With r²SCAN, we obtain for Li$_{7}$Zn$_{5}$Ge$_{3}$ in No. 215 an energy width ΔE of the transparent range above the lowest plasmon resonance of 0.00 eV, a width of the spectral range with hyperbolic behavior of 0.00 eV, a C* (CIE L*C*h) of 32, a CIELAB lightness of 58, a red–green coordinate a* of 30 and a b* color value (+ yellow, − blue) of -13.

With r²SCAN, we obtain for Ti2In5 in Cmmm an enthalpy of formation of -0.15 eV/atom.

With Boltzmann equation in PET-MAD, on a structure that the potential relaxed and DFT didn't, we obtain for K2WO4 in Fd-3m (temperature: 300) a Γ$_{4ph}$/Γ$_{total}$ of heat-carrying modes (300 K, BTE, ML potential) of 16 % and a Λ at κ$_{cum}$/κ$_{L}$ = 0.5 (MLP-based phonon BTE, 300 K) of 9.7 nm.

With r2SCAN+D4, we obtain for mercury(II) molybdate in No. 13 a calculated minimum direct band gap of 2.27 eV.

With GGA-PBE, we obtain for ScPtAl in No. 62 (wavelength: 633, thickness: 10) a C* (CIE L*C*h) of 4, an α$_{sol}$ (flat surface) of 42 %, a visible light transmittance of a 10 nm thick film of 25 % and a width of the spectral range with hyperbolic behavior of 0.00 eV.

Calculations on TiTaSe$_{4}$ in No. 10 with r2SCAN+D4, from the Fermi surface yield a ⟨ħω_p⟩ of 3.42 eV.

Calculations on BaMg$_{3}$Ge$_{2}$ in No. 129 with HSE06 with spin-orbit coupling yield a HSE06 band gap including spin–orbit coupling of 0.00 eV and an E$_{inv}$ (HSE06, negative for inverted bands) of -0.27 eV.

With r2SCAN+rVV10, we obtain for Tl3AsO4 in P-3 a cell volume per atom of 20.0 A^3/atom.

Calculations on ThAsBr in Pmmn with r2SCAN+rVV10 yield an electron density-of-states effective mass of 4.46 m_e, an effective electron mass m$_{n}$* in the direction of lowest mass of 0.59 m_e, an electron effective mass in the heaviest direction of 9.30 m_e, an energy separation to the next conduction band at the CBM of 0.50 eV, a hole density-of-states effective mass of 1.30 m_e and a minimum eigenvalue of the hole effective-mass tensor of 0.17 m_e.

Calculations on barium squarate in No. 140 with r2SCAN+rVV10 yield a cell volume per atom of 13.7 A^3/atom. Experimentally, it has a volume of 13.94 Å³/atom (diffraction).

Calculations on LuHS in No. 187 with r2SCAN+D4 yield a magnetization M of 0.00 μ_B/atom.

Calculations on Ga2SnSiS6 in P1 with r2SCAN+rVV10 yield a cell volume per atom of 23.0 A^3/atom.